Calculated properties

Task: estimate the PBE result for the (0001) surface of trigonal tellurium (No. 152) (6.0 Å thin film).
Answer: calculated bandgap 0.46 eV
In the lab, bulk Te (P3221) shows a band gap of 0.33 eV.

Q: What does PBEsol give for the (100) surface of tetragonal Cu2Ge2La (No. 139) (8.5 Å thin film)?
A: The calculated bandgap is 0.00 eV.

Q: What does BLYP give for monoclinic GeSi3Ti2 (No. 5)?
A: The calculated bandgap is 0.00 eV.

Task: estimate the PBE result for the (10-10) surface of trigonal SSe2Sn3 (No. 164) (7.2 Å thin film).
Answer: calculated bandgap 0.67 eV

Task: estimate the PBE result for a film with its surfaces parallel to the (001) planes of tritantalum pentanitride (~10 Å thick, outermost Ta replaced by Sb).
Answer: calculated bandgap 0.58 eV

Q: What does HSE06 give for tetragonal KLaO6Zr2 (No. 121)?
A: The calculated bandgap is 5.26 eV.

Task: estimate the PBEsol result for the (001) surface of rock salt calcium monoselenide (No. 225) (8.8 Å thin film).
Answer: calculated bandgap 2.11 eV
Experimentally, bulk CaSe (Fm-3m) has a band gap of 3.85 eV.

Q: What does HSE06@PBE give for orthorhombic GeO4Si (No. 65)?
A: The calculated bandgap is 4.64 eV.